V3TaC2N2 [P3m1, trigonal]; PET-OMAD-S (machine-learned potential); volume: 9 Å³/atom
AlIrZrMg [F-43m, cubic]; r2SCAN+rVV10; volume: 16 Å³/atom
Zn2PN3 [Cmc21]; DFT-r2SCAN; volume: 10 Å³/atom
Sn2HfS4Se2 [Cm, monoclinic]; r2SCAN+rVV10+SOC; volume: 24 Å³/atom
NiMnCo2B2 [Fmm2, orthorhombic]; r2SCAN+rVV10; volume: 9 Å³/atom
Hg3CdTe4 [P-4m2, tetragonal]; WC; volume: 35 Å³/atom
Al5N2P3 [R3m, rhombohedral]; BEEF-vdW; volume: 16 Å³/atom
Ir2GaAl [P4/mmm]; BEEF-vdW; volume: 14 Å³/atom
Pt2La4SiGe5 [Fmm2, orthorhombic]; PET-OMat-S (machine-learned potential); volume: 23 Å³/atom
PdSeO3 [P2_1/m, monoclinic], under biaxial strain of -0.8% in the (001) plane; r2SCAN+rVV10; volume: 15 Å³/atom [experimental value: unstrained PdSeO3 (P21/m): volume 15.14 Å³/atom (193 K, diffraction)]
La2Ga2O2Se3S [Pmc21]; DFT-r2SCAN; volume: 20 Å³/atom
Cs2RbInF6 [Fm-3m]; TM; volume: 21 Å³/atom
Mo5Ti [C2/m, monoclinic]; DFT-PBEsol; volume: 15 Å³/atom
ZnPtHf4 [P4/mmm, tetragonal]; SOGGA; volume: 19 Å³/atom
ZnCd3S4 [P63mc]; DFT-r2SCAN; volume: 24 Å³/atom
O [Cmcm, orthorhombic]; PET-OMat-S+D3(BJ) (machine-learned potential) (remark: doubtful: it relaxed to a cell whose proportions differ from the given one's by over 8%); volume: 13 Å³/atom
AlTi2 [P6_3/mmc, hexagonal]; DFT-r2SCAN; volume: 16 Å³/atom
Zn2PdY3 [P-3m1, trigonal]; r2SCAN+SOC; volume: 22 Å³/atom
monoclinic NaN3; AM05; volume: 15 Å³/atom
SnIn [P4/mmm, tetragonal], at a pressure of 4 GPa; MACE-MPA-0 (machine-learned potential) (remark: doubtful: it relaxed to a cell whose proportions differ from the given one's by over 8%); volume: 25 Å³/atom
Hg3CdSe3Te [Cm, monoclinic]; WC; volume: 31 Å³/atom
CaS2 [Immm, orthorhombic]; DFT-r2SCAN; volume: 24 Å³/atom
Hg3CdRh2 [Cmmm, orthorhombic], +3% uniaxial deformation along [010]; DFT-HSE06; volume: 18 Å³/atom
HfTiN [Cmmm]; DFT-HSE06; volume: 14 Å³/atom
TaGaO4 [Cmmm, orthorhombic]; DFT-r2SCAN; volume: 11 Å³/atom
ZnCoMn2 [P4mm, tetragonal], at a pressure of 10 GPa; PET-OMat-S (machine-learned potential); volume: 11 Å³/atom
CaMg2NBi [P4/mmm, tetragonal]; DFT-r2SCAN; volume: 19 Å³/atom
PdAg3 [I4/mmm, tetragonal]; DFT-r2SCAN; volume: 17 Å³/atom
normal spinel Al2MgO4, +2% uniaxial deformation along [110]; DFT (LDA); volume: 9 Å³/atom [experimental value: unstrained Al2MgO4 (Fd-3m): volume 9.45 Å³/atom (diffraction)]
Ca4TaNbN6 [C2]; DFT-r2SCAN; volume: 13 Å³/atom
Al2Cs2As2S [C2/m, monoclinic]; DFT-HSE06; volume: 30 Å³/atom
Cu3Ru [Pmmm, orthorhombic]; DFT-PBEsol; volume: 12 Å³/atom